Within GGA-PBEsol, alpha-Ga$_{2}$O$_{3}$ ((0001) in-plane biaxial strain of +3%, no out-of-plane cell relaxation) is found to have a harmonic average of the effective mass of holes over crystal directions of 1.519 m_e and an average in-plane stress (tensile positive) of 14.76 GPa.
Within GGA-PBEsol, trigonal ScYN$_{2}$ [P3m1, trigonal] (biaxial ε$_{∥}$ = +2%, (0001) plane) is found to have an ε$_{⊥}$ (normal to the (0001) plane) of -0.982 %.
TiO2 [P3121] (+2% biaxial strain in the (0001) plane) was studied in GGA-PBEsol, where its average volume per atom equals 19.9 Å³/atom. In experiments on unstrained TiO2 (P42/mnm), the volume is 10.40 Å³/atom (diffraction).
Within GGA-PBEsol, monoclinic CuLiNa$_{6}$S$_{4}$ [C2/m, monoclinic] is found to have an effective mass of electrons of 0.35 m_e.
tetragonal PbMnF$_{6}$ [P4/mmm, tetragonal] was studied in PBE+D3(BJ), where its D(E) averaged from about 0.2 eV below to about 0.2 eV above E$_{F}$ equals 0.174 states/eV per atom, its spin polarisation near the Fermi level equals 40.41 % and its max. atomic spin moment m$_{s}$ equals 3.635 μB.
Within PBE+D3(BJ), trigonal SnSSe [P3m1, trigonal] (uniaxial strain ε = +2.4% along [1$\bar{1}$00]) is found to have a computed minimum direct band gap of 0.866 eV.
Within GGA-PBEsol, galena (PbS) [Fm$\bar{3}$m, cubic] (remark: without LO-TO splitting) is found to have a highest-frequency Γ mode without LO–TO splitting of 68 1/cm. Experiment gives it a highest zone-centre phonon of 65.04 cm⁻¹ (300 K, zone-centre TO phonon).
NbZr2N3 [P-3m1] (on the lattice of HfZr2N3) was studied in GGA-PBEsol, where its mean NN distance equals 2.257 Å and its avg. NN distance at the Nb site (6 neighbors) equals 2.236 Å.